Li4Cl3Br in C2/m; DFT-PBE (remark: doubtful); hole effective mass (harmonic mean over directions): 1.050 m₀
TiS in R-3m; PW91 (remark: doubtful: it includes the strain energy of another functional's geometry); formation energy per atom: -1.4 eV atom⁻¹ [lab value: TiS (P63/mmc): formation enthalpy -65 kcal/mol (298 K)]
Ba3Ti2SnO9 in Cmmm; MACE-MPA-0 (machine-learned potential) (remark: without LO-TO splitting); ω_max(Γ): 694 cm⁻¹
TiSi3O8 in P-4m2, cell parameters taken from GeSi3O8; DFT-PBEsol; hole effective mass (harmonic mean over directions): 1.552 m₀
InGaAl2O6 in Cm, uniaxial strain ε = -1% along [100]; HSE06@PBE; calculated smallest direct gap: 3.852 eV
Sr3HfSn2O9 in P4/mmm; MACE-MPA-0 (machine-learned potential); bulk modulus: 147 GPa
MoVN2 in P4/mmm, at 20 GPa; PW91; ⟨vF⟩: 4.638 10⁵ m/s
YCd4SbO4 in P4/mmm, cell parameters taken from YCd4AsO4; DFT-PBE; average nearest-neighbor distance: 2.303 Å; Sb-site bond length averaged over the 8 nearest neighbours: 2.900 Å
hexagonal GaN, uniaxial strain ε = -1.5% along [0001]; Tersoff (force field); mean atomic volume: 11 Å³ per atom [lab value: unstrained GaN (P63mc): volume 11.52 Å³/atom (diffraction)]
BN in Fmm2, uniaxial strain ε = +2% along [010]; GW (G0W0 from PBE); calculated electronic band gap: 5.1 eV [lab value: unstrained BN (phase not stated): band gap 6.0 eV (indirect)]
hcp Ru in P63/mmc; DFT-PBE (remark: without LO-TO splitting); ω_max(Γ): 252 cm⁻¹
KCaZrBiO6 in F-43m; DFT-PBEsol (remark: doubtful); calculated smallest direct gap: 1.663 eV
Sc3YB2N6 in Cm, -1% biaxial strain in the (100) plane; DFT (LDA); calculated smallest direct gap: 2.173 eV
Ba3CaV4O12 in Pmmm; PBE+U; maximum spin magnetic moment on a single atom: 1.200 μ_B
BiSb3Se2Te4, nanosheet, uniaxial strain of +0.8% in the sheet plane, transverse to the shortest primitive vector; DFT-PBE; calculated electronic band gap: 0.6 eV
ordered Cd0.75Zn0.25Te in Pm; DFT-r2SCAN; Te-site bond length averaged over the 4 nearest neighbours: 2.794 Å
Na2CoGaO4 in P-3m1; DFT (LDA); mean atomic volume: 9 Å³ per atom
Al3Ga3WO12 in R3; DFT-PBE (remark: doubtful); me*: 5.07 m₀
Mn2Fe5Ni in Amm2; PET-OMat-S (machine-learned potential) (remark: without LO-TO splitting); ω_max(Γ): 304 cm⁻¹
SnSe in P63/mmc; rev-vdW-DF2; electronic DOS in a window of about ±0.2 eV centered on the Fermi energy: 0.174 states/eV per atom; ⟨vF⟩: 6.051 10⁵ m/s; Hill-averaged shear modulus GH: 21.04 GPa; modulus of elasticity (Hill average): 54.80 GPa; total-energy difference E − E_Pnma: 64.85 meV/atom; ν_VRH: 0.302 [lab value: SnSe (Pnma): Poisson's ratio 0.37 (ultrasonic pulse echo); SnSe (α, Pnma): shear modulus 16 GPa, Young's modulus 39 GPa]
NbMoGe2Si2 in Pm, (001)-plane biaxial strain: +0.75%; PET-OMat-S (machine-learned potential); mean atomic volume: 16 Å³ per atom
cubic SrSi2; DFT-r2SCAN; Hill-averaged shear modulus GH: 35.14 GPa; modulus of elasticity (Hill average): 88.99 GPa; total-energy difference E − E_P4332: 0.00 meV/atom; ν_VRH: 0.266; vL (polycrystal): 5.686 km s⁻¹; transverse acoustic velocity vT in polycrystalline form: 3.209 km s⁻¹
In5NSb4 in R3m; DFT-PBE; electronic DOS in a window of about ±0.2 eV centered on the Fermi energy: 0.189 states/eV per atom
ZrSnS4 in P2/m, -2% uniaxial strain along [001]; PBE+D3(BJ); length of lattice vector a: 5.792 Å; length of lattice vector b: 3.655 Å; lattice parameter c: 6.283 Å; mass density: 4.226 g cm⁻³; average nearest-neighbor distance: 2.558 Å; distance from sulfur to the closest atom in its first coordination shell: 2.556 Å